Simulation summary

formula  space group  system  theory  remark  result  experiment
LiLaTi₂O₆  I4̄2m  -  r2SCAN  -  theoretical smallest direct gap 2.542 eV  -
Cu  Fm3̄m  -  PBEsol  -  density of states within about 0.2 eV of the Fermi energy 0.299 states/eV per atom; mean Fermi speed 10.91 10⁵ m/s  -
NaYAsBr  P4/mmm  -  r2SCAN  -  lowest zone-center optical phonon frequency (negative if imaginary) 70.74 cm-1  -
Sn₂CGe  P4̄m2  pressurized to 6 GPa  rev-vdW-DF2  -  electronic DOS g(EF) 0.132 states/eV per atom  -
PtPdSi₂  Pmn2₁  uniaxial strain ∥ [100]: -0.5%  PBEsol  -  lattice parameter a 3.542 Å; cell length b 5.554 Å; lattice parameter c 5.979 Å; mass per unit volume 10.10 g/cm3; average nearest-neighbor distance 2.424 Å; shortest Pt–X distance (X in the first shell) 2.432 Å  -
Ge₃N₂O₃  Cmc2₁  -  PBE  doubtful  harmonic mean of the directional hole effective masses 0.801 m0  -
W2MoN3  Amm2  +1% biaxial strain in the (001) plane  PBEsol  -  average volume per atom 10.2 Å³/atom  -
BaCuV2F11  I4/m  -  PBE+U  -  total magnetic moment per atom 0.13 μB/atom  -
SnSi₂Ge₃  Imm2  -  SevenNet-0 (machine-learned potential)  -  lowest zone-center optical phonon frequency (negative if imaginary) 66.66 cm-1  -
Heusler MgNi₂In  Fm3̄m  -  LDA  -  average volume per atom 13.6 Å³/atom  -
In₄Ga₃P₆As  Cm  +1.12% shear deformation between [010] and [100]  r2SCAN  -  average nearest-neighbor distance 2.435 Å; shortest As–X distance (X in the first shell) 2.456 Å; first-shell As bond distance (max.) 2.633 Å  -
Ag4In2SnSb  Pmm2  at 6 GPa  LDA  -  density of states within about 0.2 eV of the Fermi energy 0.380 states/eV per atom  -
Mg2CdZnS4  P4mm  at 4.5 GPa  r2SCAN  -  theoretical smallest direct gap 2.007 eV  -
GaAlPSb  Pmm2  -  PBEsol  -  lattice parameter a 4.090 Å; cell length b 4.095 Å; lattice parameter c 5.812 Å; mass per unit volume 4.255 g/cm3; average nearest-neighbor distance 2.463 Å  -
Cd₇SeTe₆  R3̄m  -  PET-OMAD-S (machine-learned potential)  -  compression modulus 54 GPa  -
PbSiC2  P3m1  P3m1 order with 12% unlike pairs  LDA  -  formation enthalpy 0.82 eV per atom  -
rutile-type CrO₂  -  uniaxial strain ∥ [001]: +1.5%  PBEsol  -  mean lateral strain ε_lat -0.490 %  -
Sr3AsSb  Pm-3m  at 0.5 GPa  PET-OMat-S (machine-learned potential)  -  average volume per atom 39.4 Å³/atom  -
Hf₄NbN₅  I4/mmm  (100) plane strained biaxially by -2.4%  PBE  -  average volume per atom 11.2 Å³/atom  -
In₂Ga₄PAs₅  Pm  (001) plane strained biaxially by +0.8%  PBE  -  average volume per atom 25.4 Å³/atom  -
Sr₂PbHfO₆  Pmm2  -  PBE  doubtful  harmonic mean of the directional hole effective masses 1.753 m0  -
Cs2CuAsBr6  P4/mmm  -  WC  -  formation enthalpy -1.22 eV per atom  -
SnGeSi₂O₈  Immm  -  rigid-ion Morse (force field)  -  lowest zone-center optical phonon frequency (negative if imaginary) -121.1 cm-1  -
CoFe₂Ni  Cmmm  -  PBE  -  mass per unit volume 8.403 g/cm3; average nearest-neighbor distance 2.511 Å; lattice parameter a 5.104 Å; cell length b 7.012 Å; lattice parameter c 2.532 Å; mean distance between the iron site and the 12 closest atoms 2.521 Å  -
YScNb₂O₈  P1  uniaxial strain ∥ [010]: -0.5%  RPBE  -  theoretical smallest direct gap 3.007 eV  -
Ni₂Cu₃Al₃  C2/m  (010) plane strained biaxially by +3%  WC  -  density of states within about 0.2 eV of the Fermi energy 0.339 states/eV per atom  -
Sr₄Fe₄O₁₁  Cmmm  -  rev-vdW-DF2+U  -  density of states within about 0.4 eV of the Fermi energy 0.085 states/eV per atom; spin polarization ratio near the Fermi energy 82.55 %; largest local spin magnetic moment μ_spin 4.144 μB  ordered moment 3.55 μB (for Fe, the largest, as the other Fe site stays paramagnetic)
IrPtNi2Si4  Pm  -0.5% uniaxial strain along [001]  MACE-MPA-0 (machine-learned potential)  -  E(ε) − E(0) 0.146 meV atom⁻¹; uniaxial stress (+ tensile, − compressive) -0.673 GPa  -
MoSTe  R3m  -  PBE+D3(BJ)  -  average volume per atom 20.4 Å³/atom  -
NaMn₂InTe₄  I4̄2m  uniaxial strain ∥ [110]: +3%  r2SCAN  -  total magnetic moment per atom 0.00 μB/atom  -
HfWO₄  Cmmm  -  r2SCAN  -  lattice parameter a 6.767 Å; cell length b 6.928 Å; lattice parameter c 3.058 Å; mass per unit volume 9.876 g/cm3; average nearest-neighbor distance 2.027 Å; shortest W–X distance (X in the first shell) 1.998 Å  -
Li2CoGeO4  P2/m  +2% uniaxial strain along [010]  PBEsol  -  lattice parameter a 5.042 Å; cell length b 2.915 Å; lattice parameter c 5.158 Å; mass per unit volume 4.885 g/cm3; average nearest-neighbor distance 1.982 Å; shortest Ge–X distance (X in the first shell) 1.873 Å  -